Q: What does vdW-DF-cx give for AgNi2Sn (space group Fm-3m, no. 225)?
A: The bulk modulus is 150 GPa.

Task: estimate the PET-OMAD-S (machine-learned potential) result for tetragonal BaMoO4 (under 12 GPa pressure).
Answer: bulk modulus 112 GPa
Experiment gives BaMoO4 (scheelite, I41/a) a bulk modulus of 56 GPa (high-pressure synchrotron powder X-ray diffraction).

Q: What does PBE+D3(BJ) give for GaBP2 (space group R3m, no. 160) (+2% biaxial strain parallel to (0001))?
A: The bulk modulus is 94 GPa.

Q: What does PBEsol give for RbBiS2 (space group R-3m, no. 166)?
A: The bulk modulus is 42 GPa.

Task: estimate the PET-OMAD-S (machine-learned potential) result for CsRbPdC2 (space group P3m1).
Answer: bulk modulus 33 GPa

Task: estimate the PBEsol result for B2 YCu.
Answer: bulk modulus 78 GPa
Experiment gives it a bulk modulus of 70.5 GPa (single crystal, from single-crystal elastic constants).

Task: estimate the PET-OMat-S (machine-learned potential) result for TiAgMoAl5 (space group P4/mmm, no. 123).
Answer: bulk modulus 119 GPa

Q: What does PET-OMat-S (machine-learned potential) give for ZnIn2 (space group Fm-3m, no. 225)?
A: The bulk modulus is 37 GPa.

Task: estimate the PBEsol result for YHg (space group Pm-3m, no. 221).
Answer: bulk modulus 74 GPa

Task: estimate the PBEsol result for Ti2RuAl5 (space group P4/mmm, no. 123).
Answer: bulk modulus 128 GPa

Q: What does PET-OMAD-S (machine-learned potential) give for Na2In2Se3S (space group Cm, no. 8)?
A: The bulk modulus is 42 GPa.

Q: What does PBEsol give for Ti2HfCN2 (space group I4/mmm)?
A: The bulk modulus is 276 GPa.